DFT results

barium metatantalate [P-31m], biaxial ε∥ = -0.8%, (0001) plane; DD-r²SCANH; theoretical Eg^dir 7.270 eV; vs experiment: unstrained BaTa2O6 (tetragonal, P4/mbm): band gap = 3.8 eV
RbAgSc2S4 [P-6m2]; HSE06; theoretical Eg^dir 3.253 eV
Ag2CdS3SiTe [Cm]; HSE06; theoretical Eg^dir 1.746 eV
zinc-blende MgSe [F-43m], -1.5% biaxial strain in the (110) plane; PBE0; theoretical Eg^dir 4.282 eV; vs experiment: unstrained MgSe (zinc blende, F-43m): band gap = 4.05 eV (300 K)
3C-aluminum nitride, ε_biax = +2% in the (001) plane, all other strains zero; HSE03; theoretical Eg^dir 4.904 eV; vs experiment: AlN (F-43m): smallest direct gap = 5.93 eV (film, spectroscopic ellipsometry)
wolframite-type indium tantalate; GW (G0W0@r²SCAN); theoretical Eg^dir 5.638 eV
Ag3FrP2Rb2 [R-3m]; rVV10; theoretical Eg^dir 1.330 eV
IMgO6Tl [P312], pressurized to 12 GPa; HSE06; theoretical Eg^dir 3.009 eV
tetragonal double perovskite CdO6Sr2W, pressurized to 6 GPa; HSE06; theoretical Eg^dir 4.627 eV
ClO3ScSr2 [P4/nmm]; r²SCANh; theoretical Eg^dir 5.692 eV
MgSSe2Zn2 [Imm2]; HSE06; theoretical Eg^dir 2.900 eV
indium oxide [R3m]; LAK; theoretical Eg^dir 1.557 eV; vs experiment: In2O3 (bixbyite, Ia-3): band gap = 2.9 eV